Simulation summary

Compound & Symmetry & System & Method & Result & experiment \\
\hline
orthorhombic intermetallic Y$_{3}$Ni$_{4}$Zn$_{2}$ & Amm2, orthorhombic & compare: mixture & PBEsol & V$_{0}$ (PBEsol) 16.63 Å³ per atom; formation energy calculated with the PBEsol functional -0.411 eV per atom & - \\
orthorhombic Nb$_{3}$SiC & Cmcm, orthorhombic & compare: mixture & PBEsol & V$_{0}$ (PBEsol) 14.13 Å³ per atom; formation energy calculated with the PBEsol functional -0.710 eV per atom & - \\
tetragonal intermetallic MnFeCo$_{2}$ & P4/mmm, tetragonal & compare: elements & PBEsol & V$_{0}$ (PBEsol) 11.12 Å³ per atom; formation energy calculated with the PBEsol functional 0.023 eV per atom; maximum local magnetic moment (PBEsol) 2.79 μB & - \\
orthorhombic niobium iridium germanide (NbIrGe) & Pnma, orthorhombic & compare: structure & PBEsol & V$_{0}$ (PBEsol) 15.36 Å³ per atom; formation energy calculated with the PBEsol functional -0.575 eV per atom & volume 15.52 Å³/atom (diffraction) \\
KLiSO4 & Pna21 & compare: mixture & PBEsol & V$_{0}$ (PBEsol) 14.01 Å³ per atom; formation energy calculated with the PBEsol functional -1.977 eV per atom & KLiSO4 (P63): volume 14.12 Å³/atom (diffraction) \\
Zr4CuP & P4/mcc & compare: mixture & PBEsol & V$_{0}$ (PBEsol) 18.23 Å³ per atom; formation energy calculated with the PBEsol functional -0.628 eV per atom & - \\
ScAgSn2 & P4/mmm & compare: mixture & PBEsol & V$_{0}$ (PBEsol) 20.90 Å³ per atom; formation energy calculated with the PBEsol functional -0.407 eV per atom & - \\
rhombohedral indium tungsten oxide (In$_{6}$WO$_{12}$) & R$\bar{3}$, rhombohedral & compare: mixture & PBEsol & V$_{0}$ (PBEsol) 12.32 Å³ per atom; formation energy calculated with the PBEsol functional -1.750 eV per atom & volume 12.19 Å³/atom (diffraction) \\